| Crystal | Space group | System | Theory | Remark | Result | experiment |
|---|---|---|---|---|---|---|
| Sc2InN3 | Immm | - | MACE-MPA-0 (machine-learned potential) | - | mean atomic volume 11.9 A^3/atom | - |
| ThGa | Pnma | neutral N_i center, 32-atom cell, Ga-rich | PET-MAD-S 1.6 (machine-learned potential) | - | ΔEf -2.44 eV | - |
| Nowotny–Juza lithium zinc phosphide | - | - | PBEsol | doubtful | mean clamped-ion dielectric constant 10.01; long-wavelength refractive index n∞ averaged over polarisation directions 3.164 | - |
| alpha-cristobalite SiO2 | P43212 | (001) surface, 5.2 Å film | r2SCAN | - | CBM depth below vacuum 3.92 eV | SiO2 (amorphous): electron affinity 0.9 eV (298 K) |
| 4H-SnSe2 | P63mc | sheet, 3 layers | PBE+D3(BJ) | - | computed band gap 0.52 eV | bulk SnSe2 (P-3m1): band gap 1.02 eV |
| cobalt disilicide | - | film, in (110) orientation,, about 9 Å thick, with V for the outermost Si | PBEsol | - | WF 4.72 eV | - |
| TiSnTeSSe2 | - | atomically thin sheet | PBEsol | doubtful: it includes the strain energy of another functional's geometry | ΔE_mix vs. isostructural 2D TiSnS2Se2 and 2D TiSnTe2Se2 4.854 meV atom⁻¹ | - |
| Na2MnCl4 | Pbam | - | PBEsol | - | unit cell dimension a 6.872 angstrom; lattice parameter b 11.72 angstrom; c-axis length 3.801 angstrom | a = 6.93, b = 11.86, c = 3.86 Å (diffraction, on the paper's own axes) |